Simulation summary

formula	symmetry	theory	remark	formation energy [eV per atom]	measured
Mg2CoPtCu4	I4/mmm	MS-B86bl	not the ground state	-0.17	-
tetragonal La4Ru4SiGe3	I4mm, No. 107	PET-OMAD-S (machine-learned potential)	-	-0.76	-
orthorhombic Zr2TiTe2	Cmcm, No. 63	BEEF-vdW	-	-0.61	-
V2MoWO10	P-4	r²SCAN+D3(BJ)-ATM	not the ground state	-2.38	-
trigonal Cd2Hg2SeTe3	P3m1, No. 156	PET-OMat-S (machine-learned potential)	-	-0.31	-
monoclinic MgZn4HgO6	C2, No. 5	r²SCAN+D3(BJ)-ATM	-	-1.52	-
Na2CuGaF6	C2/m	PBEsol+D3(BJ)	-	-2.34	-
tetragonal Ca2Pd	I4/mcm, No. 140	GGA-PBEsol	-	-0.50	-
cubic PdSn2	Fm-3m, No. 225	LDA	-	-0.45	PdSn2 (I41/acd): formation enthalpy = -150 kJ/mol, or -0.518 eV per atom (at 300 K, by direct drop calorimetry)
orthorhombic WInO4	Cmmm, No. 65	r²SCAN	-	-1.99	-
Cr3Si-type Ti3Pt	-	SCAN	doubtful: it includes the strain energy of another functional's geometry	-0.85	-
monoclinic CsKLi2ZrS4	P2, No. 3	r²SCAN+SOC	-	-1.62	-
hexagonal LaSF	P-6m2, No. 187	LDA	-	-3.26	-
tetragonal Ga3P2Sb	P-4m2, No. 115	PET-MAD-S 1.6+D3(BJ) (machine-learned potential)	-	-0.36	-
LaAuGa6	P4/mmm	WC	-	-0.46	-
chalcopyrite ZnGeP2	I-42d	GGA-PBEsol	-	-0.21	formation enthalpy = -96.7 kJ/mol, or -0.251 eV/atom
trigonal Cd2PbS2Te	P3m1, No. 156	GGA-PBEsol	-	-0.41	-
Zr2Ni2Ga	Cmmm	LDA	doubtful: it includes the strain energy of another functional's geometry	-0.57	-
Rb2GeF2Cl4	C2/m	BEEF-vdW	-	-1.96	-
orthorhombic Sn2Pb2SSe2Te	Pmm2, No. 25	HSE06	-	-0.43	-
tetragonal Ba2TlSbO6	I4/m, No. 87	r²SCAN	-	-2.11	-
orthorhombic MnGeO3	Pmma, No. 51	rVV10	not the ground state	-1.60	-
monoclinic In2Ga	C2/m, No. 12	GGA-PBEsol	-	0.03	-
hexagonal TaMoSi	P-62m, No. 189	AM05	-	-0.61	-
SrAl2O4	Ama2	GGA-PBEsol	-	-3.07	SrAl2O4 (P21): formation enthalpy = -2325 kJ/mol (298 K, Barin's thermochemical tables)
rhombohedral Al4PAs3	R3m, No. 160	r²SCAN	-	-0.65	-
trigonal LaHfSbO6	P312, No. 149	GGA-PBEsol	-	-2.75	-
ScGe2TaO6	Amm2	GGA-PBEsol	-	-2.33	-
Y3ZnIn2Al3	P-62m	GGA-PBEsol	-	-0.48	-
monoclinic Sr2AgIn3	Cm, No. 8	BLYP	doubtful: it includes the strain energy of another functional's geometry	-0.44	-
monoclinic Fr2CuAgSO3	Cm, No. 8	SCAN	doubtful: it includes the strain energy of another functional's geometry	-0.84	-
Ta2GeC	P63/mmc	revTPSS	-	-0.62	-